DFT results

Gd3NCl6 (space group P-1) (at 300 K) was studied in r2SCAN, where its lattice thermal conductivity along the a axis within a single 100 nm grain equals 0.60 W/m-K, its κL ∥ b (within one 100 nm grain) equals 0.59 W/m-K and its intragrain lattice thermal conductivity along c for a grain size of 100 nm equals 0.50 W/m-K.
elpasolite Cs2NaHoCl6 was studied in r²SCAN+rVV10, where its vibrational Helmholtz free energy at 50 K equals 21 meV/atom, its vibrational Helmholtz free energy at 100 K equals 14 meV/atom, its vibrational Helmholtz free energy at 200 K equals -15 meV/atom, its vibrational Helmholtz free energy at 298 K equals -56 meV/atom, its vibrational Helmholtz free energy at 600 K equals -223 meV/atom and its vibrational Helmholtz free energy at 1000 K equals -504 meV/atom.
Within r2SCAN, BaYInO4 (space group P21/c) (at 600 K) is found to have a κL of 2.0 W/m-K, an isotopically pure lattice thermal conductivity of 2.0 W/m-K, a lattice thermal conductivity at a grain size of 100 nm of 1.6 W/m-K, a lattice thermal diffusivity αL of 0.78 mm²/s, a ρc_v of 2.57 MJ/(m³ K) and a specific-heat-weighted anharmonic phonon linewidth in percent of frequency of 7.4.
Within r2SCAN, WAl4 (space group Cm) (T = 300 K) is found to have a median group velocity of heat-carrying phonons along the direction of highest thermal conductivity of 2.4 km s⁻¹ and a median phonon lifetime (heat-carrying modes, κ_max direction) of 7.6 ps.
GaAl2C (space group P63/mmc) was studied in r2SCAN, where its maximum phonon energy equals 99 meV.
Within r²SCAN+U, CoAuO2 (space group R-3m) is found to have a centroid of the Co-projected phonon DOS of 347 1/cm, a centroid of the Au-projected phonon DOS of 118 1/cm and a centroid of the O-projected phonon DOS of 538 1/cm.
SrZn2As2 (space group P-3m1) was studied in r2SCAN, where its static relative permittivity equals 18.2.
Within r²SCAN with spin–orbit coupling, holes in YCu2ScTe4 (space group P2/m) (remark: The undoped crystal's own electrons and holes change the coefficient by 10 μV/K or more up to 10¹⁸ per cm³ at 300 K, up to 10¹⁹ at 600 K and up to 10²⁰ at 900 K, and the second set's often at heavier doping and lower temperature too. Those values hang on the gap, and on giving electrons and holes the same relaxation time. r2SCAN usually makes a gap too narrow. HSE06 gives these bands a gap of 0.49 eV) is found to have a (PF/τ)_max (300 K, abs(S) ≥ 100 μV/K) of 3.8 ×10¹⁰ W/(m K² s).
Electrons as charge carriers in sodium zinc orthosilicate (space group Pc) was studied in HSE06 with spin–orbit coupling, where its thermoelectric power (TEP) at 300 K with doping of 1e+18 per cubic centimetre equals -388 μV/K, its thermoelectric power (TEP) at 300 K with doping of 1e+19 per cubic centimetre equals -199 μV/K and its thermoelectric power (TEP) at 300 K with doping of 1e+20 per cubic centimetre equals -60 μV/K.
Within r²SCAN+U, Ca2NbWO6 (space group P21/c) (at 300 K) is found to have a κL of 5.2 W/m-K, an isotopically pure lattice thermal conductivity of 5.3 W/m-K, a lattice thermal conductivity at a grain size of 100 nm of 3.8 W/m-K, a lattice thermal diffusivity αL of 1.9 mm²/s, a ρc_v of 2.69 MJ/(m³ K) and a specific-heat-weighted anharmonic phonon linewidth in percent of frequency of 2.2.
InAlO3 (space group R-3) (at 600 K) was studied in r2SCAN, where its median mean free path of heat-carrying phonons equals 35 nm, its median group velocity vg of the heat carriers equals 3.9 km s⁻¹ and its median τ of heat-carrying phonons equals 7.2 ps.
C6H8MnN8O4 (space group Pnnm) was studied in HSE06, where its high-frequency dielectric constant equals 2.44, its refraction index equals 1.56, its optical anisotropy Δn equals 0.215, its reflectivity below the band gap equals 0.048 and its electronic polarisability equals 21.9 Å³ per formula unit.
Within HSE06 with spin–orbit coupling, hole transport in ordered GeSe0.75S0.25 (space group Pmn21) is found to have a maximum power factor per unit relaxation time (PF/τ) at 300 K of 17 ×10¹⁰ W/(m K² s), a maximum power factor per unit relaxation time (PF/τ) at 600 K of 54 ×10¹⁰ W/(m K² s) and a maximum power factor per unit relaxation time (PF/τ) at 900 K of 94 ×10¹⁰ W/(m K² s).
CaGa2Sb2O7 (space group R32) was studied in r2SCAN, where its vibrational Helmholtz free energy at 50 K equals 62 meV/atom, its vibrational Helmholtz free energy at 100 K equals 59 meV/atom, its vibrational Helmholtz free energy at 200 K equals 46 meV/atom, its vibrational Helmholtz free energy at 298 K equals 26 meV/atom, its vibrational Helmholtz free energy at 600 K equals -74 meV/atom and its vibrational Helmholtz free energy at 1000 K equals -262 meV/atom.
Within r2SCAN, Sc4OsCl4 (space group C2/c) (T = 600 K) is found to have a lattice thermal conductivity along the a axis within a single 100 nm grain of 0.87 W/m-K, a κL ∥ b (within one 100 nm grain) of 0.88 W/m-K and an intragrain lattice thermal conductivity along c for a grain size of 100 nm of 2.1 W/m-K.
Within r2SCAN, Nd2Sn2O7 (space group Fd-3m) (remark: 4f levels left out) is found to have an E_hull of 0.0 meV/atom, a density of 7.08 g cm⁻³ and a formation energy E_f calculated with spin–orbit coupling (SOC) of -2.777 eV atom⁻¹. When it is measured, the formation enthalpy is -2.884 eV/atom (drop solution calorimetry with the oxides' enthalpies).